Calculated properties

| crystal | symmetry | functional | result | experiment |
|---|---|---|---|---|
| C8H8EuNO9 | P-1 | r²SCAN+rVV10 shifted to the HSE06 gap | RI (long-wavelength limit) 1.72; optical permittivity ε_opt 2.96; n at 589 nm 1.78; long-wavelength birefringence 0.302; Δn at 589 nm 0.347; photon energy at which the direct absorption coefficient reaches 1 μm⁻¹ 2.72 eV | - |
| PbS | P63/m | r²SCAN shifted to the HSE06 gap + spin-orbit coupling | RI (long-wavelength limit) 3.28; optical permittivity ε_opt 10.7; n at 589 nm 4.03; long-wavelength birefringence 0.350; Δn at 589 nm 0.320; photon energy at which the direct absorption coefficient reaches 1 μm⁻¹ 1.69 eV | PbS (galena, Fm-3m): refractive index 4.3 (single crystal, absorbing crystal); PbS (rock-salt, Fm-3m): electronic permittivity 18.4 |
| C12H24Br2CaN6O7 | C2 | r²SCAN+rVV10 shifted to the HSE06 gap | RI (long-wavelength limit) 1.65; optical permittivity ε_opt 2.72; n at 589 nm 1.67; long-wavelength birefringence 0.126; Δn at 589 nm 0.134; constringence 42 | - |
| Rb4PuO5 | I4, no. 79 | r²SCAN shifted to the HSE06 gap | RI (long-wavelength limit) 1.79; optical permittivity ε_opt 3.21; n at 589 nm 1.83; long-wavelength birefringence 0.094; Δn at 589 nm 0.096; constringence 24 | - |
| Mn2PdCl8 | C2/m, no. 12 | r²SCAN+U+rVV10 shifted to the HSE06 gap | RI (long-wavelength limit) 2.19; optical permittivity ε_opt 4.78; n at 589 nm 2.50; long-wavelength birefringence 0.490; Δn at 589 nm 1.243; photon energy at which the direct absorption coefficient reaches 1 μm⁻¹ 1.98 eV | - |
| KCuFe(PO4)2 | P21/c | r²SCAN+U shifted to the HSE06 gap | RI (long-wavelength limit) 1.73; optical permittivity ε_opt 2.98; n at 589 nm 1.76; long-wavelength birefringence 0.090; Δn at 589 nm 0.104; constringence 28 | - |
| Ag6AtCl5 | C2/m | r²SCAN shifted to the HSE06 gap | RI (long-wavelength limit) 2.21; optical permittivity ε_opt 4.86; n at 589 nm 2.31; long-wavelength birefringence 0.006; Δn at 589 nm 0.009; photon energy at which the direct absorption coefficient reaches 1 μm⁻¹ 3.15 eV | - |
| LiRaRhF6 | P312 | r²SCAN shifted to the HSE06 gap | RI (long-wavelength limit) 1.55; optical permittivity ε_opt 2.39; n at 589 nm 1.56; long-wavelength birefringence 0.004; Δn at 589 nm 0.005; constringence 59 | - |
| cesium trichlorocobaltate(II) | P6_3/mmc, no. 194 | r²SCAN+U+rVV10 shifted to the HSE06 gap | RI (long-wavelength limit) 1.75; optical permittivity ε_opt 3.07; n at 589 nm 1.78; long-wavelength birefringence 0.024; Δn at 589 nm 0.026; constringence 43 | refractive index 1.772 (at 589 nm, along c, grain immersion in white light) |
| CaSb2O4 | P42/mbc | r²SCAN shifted to the HSE06 gap | RI (long-wavelength limit) 1.94; optical permittivity ε_opt 3.78; n at 589 nm 2.01; long-wavelength birefringence 0.079; Δn at 589 nm 0.090; constringence 20 | - |
| Ba2CuTeO6 | C2/m, no. 12 | r²SCAN shifted to the HSE06 gap | RI (long-wavelength limit) 1.95; optical permittivity ε_opt 3.81; n at 589 nm 2.00; long-wavelength birefringence 0.062; Δn at 589 nm 0.074; constringence 24 | - |
| CaAl4Si2O11 | Cc, no. 9 | r²SCAN shifted to the HSE06 gap | RI (long-wavelength limit) 1.74; optical permittivity ε_opt 3.02; n at 589 nm 1.75; long-wavelength birefringence 0.022; Δn at 589 nm 0.022; constringence 81 | - |
| NiRhF6 | R-3, no. 148 | r²SCAN+U shifted to the HSE06 gap | RI (long-wavelength limit) 1.86; optical permittivity ε_opt 3.45; n at 589 nm 2.06; long-wavelength birefringence 0.050; Δn at 589 nm 0.146; photon energy at which the direct absorption coefficient reaches 1 μm⁻¹ 2.23 eV | - |
| ZnCrPa2O8 | C2/m, no. 12 | r²SCAN shifted to the HSE06 gap | RI (long-wavelength limit) 2.27; optical permittivity ε_opt 5.16; n at 589 nm 2.39; long-wavelength birefringence 0.072; Δn at 589 nm 0.155; photon energy at which the direct absorption coefficient reaches 1 μm⁻¹ 2.37 eV | - |
| KBr2F | P4/mmm, no. 123 | r²SCAN+rVV10 shifted to the HSE06 gap | RI (long-wavelength limit) 1.87; optical permittivity ε_opt 3.49; n at 589 nm 1.95; long-wavelength birefringence 0.816; Δn at 589 nm 0.976; photon energy at which the direct absorption coefficient reaches 1 μm⁻¹ 4.07 eV | - |
| RbK2PrV2O8 | P-3m1, no. 164 | r²SCAN shifted to the HSE06 gap | RI (long-wavelength limit) 1.81; optical permittivity ε_opt 3.28; n at 589 nm 1.85; long-wavelength birefringence 0.065; Δn at 589 nm 0.069; constringence 29 | - |
| Cs2PaTeI5 | I4mm, no. 107 | r²SCAN shifted to the HSE06 gap + spin-orbit coupling | RI (long-wavelength limit) 2.12; optical permittivity ε_opt 4.50; n at 589 nm 2.36; long-wavelength birefringence 0.129; Δn at 589 nm 0.155; photon energy at which the direct absorption coefficient reaches 1 μm⁻¹ 1.96 eV | - |
| Ca2PbHgCl8 | P2/m, no. 10 | r²SCAN+rVV10 shifted to the HSE06 gap | RI (long-wavelength limit) 1.85; optical permittivity ε_opt 3.43; n at 589 nm 1.90; long-wavelength birefringence 0.052; Δn at 589 nm 0.057; constringence 27 | - |
| NaAuThTe3 | Cmcm | r²SCAN+rVV10 shifted to the HSE06 gap | RI (long-wavelength limit) 3.03; optical permittivity ε_opt 9.20; n at 589 nm 3.64; long-wavelength birefringence 0.109; Δn at 589 nm 0.425; photon energy at which the direct absorption coefficient reaches 1 μm⁻¹ 1.67 eV | - |
| SrLaCuS3 | Cmcm, no. 63 | r²SCAN shifted to the HSE06 gap | RI (long-wavelength limit) 2.39; optical permittivity ε_opt 5.72; n at 589 nm 2.54; long-wavelength birefringence 0.096; Δn at 589 nm 0.105; photon energy at which the direct absorption coefficient reaches 1 μm⁻¹ 2.81 eV | - |
| SbClF8 | P-1, no. 2 | r²SCAN+rVV10 shifted to the HSE06 gap | RI (long-wavelength limit) 1.53; optical permittivity ε_opt 2.35; n at 589 nm 1.55; long-wavelength birefringence 0.184; Δn at 589 nm 0.196; constringence 51 | - |
| SrGe7N10 | Pc | r²SCAN shifted to the HSE06 gap | RI (long-wavelength limit) 2.07; optical permittivity ε_opt 4.27; n at 589 nm 2.12; long-wavelength birefringence 0.029; Δn at 589 nm 0.032; constringence 30 | - |
| Sr2CaO3 | P-3m1 | r²SCAN shifted to the HSE06 gap | RI (long-wavelength limit) 1.83; optical permittivity ε_opt 3.33; n at 589 nm 1.86; long-wavelength birefringence 0.000; Δn at 589 nm 0.000; constringence 38 | - |
| BaZnSbH | P3m1 | r²SCAN shifted to the HSE06 gap | RI (long-wavelength limit) 3.07; optical permittivity ε_opt 9.43; n at 589 nm 4.06; long-wavelength birefringence 0.416; Δn at 589 nm 1.203; photon energy at which the direct absorption coefficient reaches 1 μm⁻¹ 1.99 eV | - |